First-principles data

| Compound | Space group | Case | Method | Remark | Calculated lowest direct band-gap energy E_dir [eV] | lab value |
|---|---|---|---|---|---|---|
| YInAl2O6 | R32 | - | PBE0 | - | 4.527 | - |
| In3PAs2 | Imm2 | - | B3LYP | - | 0.877 | In3PAs2 (alloy, F-43m): band gap = 0.7 eV (0 K, transmission edge and photoluminescence) |
| ordered W0.25Mo0.75O3 | Pm | uniaxially strained by +2.4% along [100], zero transverse strain | rev-vdW-DF2 | - | 2.618 | - |
| ordered In0.5Al0.5N | P3m1 | uniaxial strain ∥ [0001]: -1.5% | GW (G0W0@PBE) | - | 1.864 | In0.5Al0.5N (alloy, wurtzite, P63mc): optical gap = 2.56 eV (film, sputtered on sapphire, degenerate n-type 10^20-10^21 cm-3, Burstein-Moss shifted) |
| CdS | P6_3mc | keeping the CdSe lattice | LDA | - | 0.640 | unstrained CdS (P63mc): band gap = 2.42 eV |
| ordered Hf0.25Zr0.75O2 | P-4m2 | - | GW (G0W0@PBE) | - | 5.713 | - |
| high quartz (SiO2) | - | - | HSE06@PBE | - | 7.821 | SiO2 (P42/mnm): optical gap = 8.75 eV (single crystal, 290 K, optical absorption threshold) |
| alpha-PbO2-type MgH2 | - | -2% (001) biaxial strain | TPSS | - | 4.325 | - |
| Ag2TaNbO6 | R3 | - | HSE06@PBE | - | 4.069 | - |
| In2GaAlO6 | Cm | +1% biaxial strain in the (100) plane | PBE | - | 1.672 | - |
| ReSSe | P-1 | +2% (001) biaxial strain | HSE06@PBE | - | 1.603 | unstrained ReSSe (alloy, P-1): optical gap = 1.39 eV (exciton peak in optical absorption) |
| trigonal K3NaSe2O8 | - | uniaxial strain ∥ [1-100]: +1.5% | r2SCAN | - | 4.686 | - |
| SrCuSb | P6_3/mmc | uniaxial strain ∥ [0001]: +2% | revPBE | doubtful: the gap is so narrow that the bands may be crossed or inverted | 0.491 | - |
| 2H-SiC | P6_3mc | - | GW (G0W0@PBE) | - | 4.923 | SiC (3C, F-43m): smallest direct gap = 5.8 eV (X5v-X1c critical point transition, assigned with band calculation, reflectivity) |
| In2AlSb3 | P3m1 | +2% uniaxial strain along [11-20] | PBE0 | - | 1.620 | - |
| ferroelectric LiTaO3 | - | - | PBEsol | doubtful | 3.726 | smallest direct gap = 4.9 eV (298 K) |
| GaTe | R3m | - | HSE06 | - | 1.090 | GaTe (P63/mmc): smallest direct gap = 1.45 eV (film, optical transmission) |
| Y2InN3 | Immm | - | PBE | - | 1.531 | - |
| wurtzite AlN | P6_3mc | uniaxial strain ∥ [1-100]: +0.5% | GW (G0W0@PBE) | - | 5.610 | unstrained AlN (P63mc): band gap = 6.28 eV |
| chalcopyrite CuAlS2 | - | keeping the CuGaS2 lattice | mBJ | - | 2.483 | unstrained CuAlS2 (chalcopyrite, I-42d): band gap = 3.5 eV (298 K) |
| W2Mo2STe7 | Pm | uniaxial strain ∥ [100]: +2% | r2SCAN | - | 0.805 | - |
| ordered Cd0.5Mg0.5Te | P3m1 | - | r2SCAN+D3(BJ) | - | 1.929 | - |
| β-NaFeO2-type MgSiN2 | - | biaxially strained by -3% in the (100) plane, cell otherwise fixed | PBE | - | 5.085 | MgSiN2 (Pna21): smallest direct gap = 6.35 eV (film, optical transmittance) |
| ordered Cs0.25Rb0.75H | Pm-3m | uniaxial strain ∥ [110]: -0.75% | PBEsol | - | 2.223 | - |